Computed values

formula & space group & system & method & remark & result & lab value \\
\hline
cubic CaCsCl₃ & - & - & GGA-PBE & - & K0 24 GPa & bulk modulus = 25.3 GPa (cubic perovskite, 290 K, high-pressure neutron powder diffraction) \\
Cu₃Co₅ & P-6m2 & - & GGA-PBE & - & total magnetic moment per atom 1.01 Bohr magnetons per atom & - \\
Hg₃Pb₂SeTe₄ & Imm2 & - & r²SCAN & - & mean atomic volume 36.9 Å^3/atom & - \\
PdPtTi₂Si₄ & Pm & -2.4% biaxial strain in the (100) plane & GGA-PBE & - & maximum first-shell Ti–neighbour separation r_max 3.097 Å; relative change in the (100) interplanar spacing 4.664 % & - \\
YP & Fm-3m & - & GGA-PBEsol & - & electronic DOS in a window of about ±0.2 eV centered on the Fermi energy 0.115 states/eV per atom; GH 62.13 GPa; aggregate Young's modulus Y (VRH) 152.2 GPa; elastic tensor component C11 222.6 GPa; elastic tensor component C12 27.11 GPa; elastic tensor component C44 45.50 GPa & - \\
ZnPdPtCo & Pmm2 & +2% biaxial strain in the (100) plane & GGA-PBEsol & - & total magnetic moment per atom 0.59 Bohr magnetons per atom & - \\
Nb2S5 & P2/m & at 7.5 GPa & GGA-PBEsol & - & mean atomic volume 21.4 Å^3/atom & - \\
TaBiPb₂O₆ & Pmm2 & - & GGA-PBE & doubtful: it includes the strain energy of another functional's geometry & ΔEf -1.70 eV/atom & - \\
RuHfPb₂O₆ & P4/mmm & - & r²SCAN & - & total magnetic moment per atom 0.22 Bohr magnetons per atom & - \\
AlIn₄N₅ & R-3m & - & optB88-vdW & - & effective mass of electrons 0.10 m0 & - \\
MnLaPS & P4/nmm & at 4 GPa & DFT-LDA & - & total magnetic moment per atom 0.38 Bohr magnetons per atom & - \\
LiNbO3-type FeInO₃ & - & - & SevenNet-l3i5 (machine-learned potential) & not the ground state & elastic tensor component C44 58.56 GPa; Poisson's ratio (Hill) 0.335; polycrystalline longitudinal sound velocity 6.308 km/s; aggregate shear-wave velocity VS 3.144 km/s; Debye temperature derived from elastic moduli 461.5 K & - \\
TiHfPbSrO₆ & I-4 & -2% biaxial strain in the (100) plane & GGA-PBE & - & effective mass of electrons 0.80 m0 & - \\
TiFeRuO5 & P-1 & - & PBE+U & - & maximum local spin moment 3.690 Bohr magnetons & - \\
rutile VO₂ & P4₂/mnm & at 10 GPa & r²SCAN & - & change in cell volume -3.464 % & - \\
orthorhombic RuB₂ & - & - & DFT-LDA & - & electronic DOS in a window of about ±0.2 eV centered on the Fermi energy 0.218 states/eV per atom & - \\
Zr₂TiO₆ & P-3m1 & on the lattice of HfZr2O6 & GGA-PBE & - & calculated E_gap 1.78 eV & - \\
NaCl-type LiBr & - & - & r²SCAN & - & calculated E_gap 5.99 eV & band gap = 7.6 eV \\
Ni₂GeSi & Pmc2₁ & - & GGA-PBEsol & - & electronic DOS in a window of about ±0.2 eV centered on the Fermi energy 0.303 states/eV per atom & - \\
Co5Ag2Cu & P3m1 & - & GGA-PBEsol & - & a-axis length 2.583 Å; c-axis lattice parameter 16.89 Å; density 9.766 g/cm^3; mean nearest-neighbor separation 2.478 Å; shortest Co–X distance (X in the first shell) 2.390 Å; maximum first-shell Co–neighbour separation r_max 2.743 Å & - \\
AgLiTaNbO6 & R3 & +2% uniaxial strain along [0001], other dimensions held & MACE-MPA-0 (machine-learned potential) & - & E(ε) − E(0) 2.628 meV atom⁻¹; stress along the uniaxial loading direction (positive for tension) 3.467 GPa & - \\
SnPbS₂ & - & nanosheet, -0.75% biaxial strain in its plane & GGA-PBE & - & hole effective mass mh* harmonically averaged over directions 0.328 m0; E(ε) − E(0) 0.947 meV atom⁻¹; mean normal membrane stress (tension positive) -0.419 N/m & - \\
Zn₂CdMgO₄ & P-42m & - & GGA-PBE & - & effective mass of electrons 0.17 m0 & - \\
In₂PSb & R3m & at 8 GPa & GGA-PBEsol & - & electronic DOS in a window of about ±0.2 eV centered on the Fermi energy 0.036 states/eV per atom & - \\